First-principles data

Compound & Space group & Case & Theory & Remark & Result & lab value \\
\hline
MgYAu2 & Fm-3m, #225 & - & TM & - & density of states within about 0.2 eV of the Fermi level 0.536 states/eV per atom; mean Fermi velocity 7.170 10⁵ m/s & - \\
MnZnSn & P4/nmm, #129 & cell parameters taken from MnZnGe & r2SCAN & - & density of states within about 0.2 eV of the Fermi level 0.541 states/eV per atom; spin polarisation near the Fermi level -24.88 %; largest spin moment on one atom 3.283 μB & - \\
Cd3ZnSe2Te2 & R3m, #160 & - & PBEsol & doubtful: the gap is so narrow that the bands may be inverted & mean electron effective mass 0.04 electron masses & - \\
Ca2Mg3Au & R-3m, #166 & - & PBEsol & - & formation energy -0.3 eV per atom & - \\
In2Al2AsSb3 & P-4m2 & - & HSEsol & without LO-TO splitting & highest zone-center phonon frequency 341 cm⁻¹ & - \\
GaAlSSe2 & Cc, #9 & - & OFR2 & - & mean electron effective mass 0.25 electron masses & - \\
MgCdZn2Se4 & P3m1, #156 & - & HSE06 & - & computed band gap 2.0 eV & - \\
alpha-BaZrP2O8 & - & - & HSE06 & - & computed band gap 6.2 eV & - \\
MgCdPt2In2 & P-4m2 & - & BEEF-vdW & - & formation energy -0.4 eV per atom & - \\
LaSeF & P-6m2 & - & r2SCAN & - & lattice constant a 4.194 Å; lattice constant c 4.202 Å; density 6.144 g/cm³; mean distance to the nearest neighbour 2.683 Å & - \\
Ir2PtNi & I-4m2, #119 & under biaxial strain of +0.75% in the (001) plane & PBEsol & - & volume 14 Å³ per atom & - \\
Mg2HgI6 & C2/m & - & HSE06 & doubtful & hole mass (harmonic mean over directions) 1.728 m_e & - \\
Cs2PtF4Cl2 & I4/mmm, #139 & under uniaxial strain of +2% in the [001] direction & r2SCAN & - & energy relative to the unstrained cell 0.473 meV/atom; uniaxial stress, positive in tension 0.318 GPa & - \\
Cu2MnSiSe4 & Fmm2 & - & HSE06 & - & net magnetic moment 0.0 μB per atom & - \\
TiRhAl & P6_3/mmc, #194 & - & HISS & - & density of states within about 0.2 eV of the Fermi level 0.470 states/eV per atom & - \\
CsMgRhCl6 & P312, #149 & - & BEEF-vdW & - & bulk modulus 18 GPa & - \\
TaVN & P-3m1, #164 & - & r2SCAN & - & density 11.40 g/cm³; mean distance to the nearest neighbour 2.094 Å; lattice constant a 2.956 Å; lattice constant c 9.463 Å; mean distance from the V site to its 3 nearest neighbours 2.016 Å & - \\
InAlN2 & I-42d, #122 & under uniaxial strain of -1.5% in the [001] direction & BEEF-vdW & - & energy relative to the unstrained cell 1.105 meV/atom; uniaxial stress, positive in tension -1.715 GPa & - \\
La3SbBi2 & P-3m1 & - & r2SCAN & - & density of states within about 0.2 eV of the Fermi level 0.079 states/eV per atom & - \\
Ga5AlP4Sb2 & Pmm2, #25 & - & LDA & - & computed smallest direct gap 0.283 eV & - \\
Mg5ZnS3Se3 & R3, #146 & - & TASK & - & mean electron effective mass 0.34 electron masses & - \\
CsRbPb2Br6 & Pmn21 & - & MACE-MPA-0 (machine-learned potential) & - & transverse speed of sound in a polycrystal 1.058 km/s; elastic Debye temperature 103.3 K & - \\
IrGe2 & P6/mmm, #191 & - & HSE06 & - & formation energy 0.6 eV per atom & - \\
Zr3Ti2NbN6 & P3m1, #156 & - & MACE-MPA-0 (machine-learned potential) & - & shear modulus (Hill average) 120.7 GPa; Young's modulus (Hill average) 314.1 GPa; elastic constant C11 414.2 GPa; elastic constant C12 169.9 GPa; elastic constant C13 203.8 GPa; elastic constant C33 385.8 GPa & - \\
CdZn2Se2Te & P3m1, #156 & - & r2SCAN & - & density 5.502 g/cm³; mean distance to the nearest neighbour 2.538 Å; lattice constant a 4.195 Å; lattice constant c 10.47 Å; mean distance from the Cd site to its 4 nearest neighbours 2.719 Å & - \\
Pb5SnS5Te & P3m1, #156 & -3% (11-20) biaxial strain, out-of-plane dimension fixed & LDA & - & density of states within about 0.4 eV of the Fermi level 0.100 states/eV per atom & - \\
Sc2AuCu & Fm-3m & - & SevenNet-l3i5 (machine-learned potential) & - & lowest optical phonon at the zone centre (negative if imaginary) 23.41 cm⁻¹ & - \\
Ti2GeSi2 & Immm & on the lattice of Ti2PtSi2 & LAK & - & density of states within about 0.2 eV of the Fermi level 0.653 states/eV per atom & - \\
titanium diantimonide & P4/nmm, #129 & - & r2SCAN & - & density 7.156 g/cm³; mean distance to the nearest neighbour 2.873 Å; lattice constant a 4.058 Å; lattice constant c 8.213 Å; mean distance from the Ti site to its 9 nearest neighbours 2.989 Å & - \\
HfSnS2Se2 & Imm2, #44 & - & r2SCAN & - & mean electron effective mass 0.24 electron masses & - \\
β-cristobalite SiO2 & I-42d & - & PBEsol & - & volume 15 Å³ per atom & SiO2 (P3221): volume = 12.56 Å³/atom (298 K, diffraction) \\
CsZnInF6 & P312, #149 & - & r²SCAN+SOC & - & formation energy -2.8 eV per atom & - \\